Cd1 S4 Se4 Zn7 in P3m1 by PBEsol → lowest ω_opt(Γ) (< 0 if imaginary) 24.77 cm^-1
chalcopyrite AgInSe2 in I-42d by LDA (remark: without LO-TO splitting) → highest-frequency Γ mode without LO–TO splitting 213 cm^-1; vs measured: highest zone-centre phonon 219 cm⁻¹ (single crystal, polarised far-infrared reflectivity at room temperature)
O1 Ta1 in R-3m by AM05 → lowest ω_opt(Γ) (< 0 if imaginary) 171.4 cm^-1
Cd5 Mg1 S6 in Cm, (010) in-plane biaxial strain of -2.4% by BEEF-vdW → volume 25.4 A^3/atom
CsRbTl2Hg2S4 in P2 by PBEsol → volume 33.4 A^3/atom
Nb3MoRu2 in Cmmm by PBEsol → lowest ω_opt(Γ) (< 0 if imaginary) 119.7 cm^-1, electron-phonon mass enhancement parameter λ 0.694, conduction-electron mean free path at room temperature 5.451 nm
Al6 Cu2 Pt3 Rh1 in I4mm, (001) in-plane biaxial strain of -1% by PBEsol (remark: without LO-TO splitting) → highest-frequency Γ mode without LO–TO splitting 341 cm^-1
V5Pt in C2/m by PBEsol → elastic Debye temperature θD 422.7 K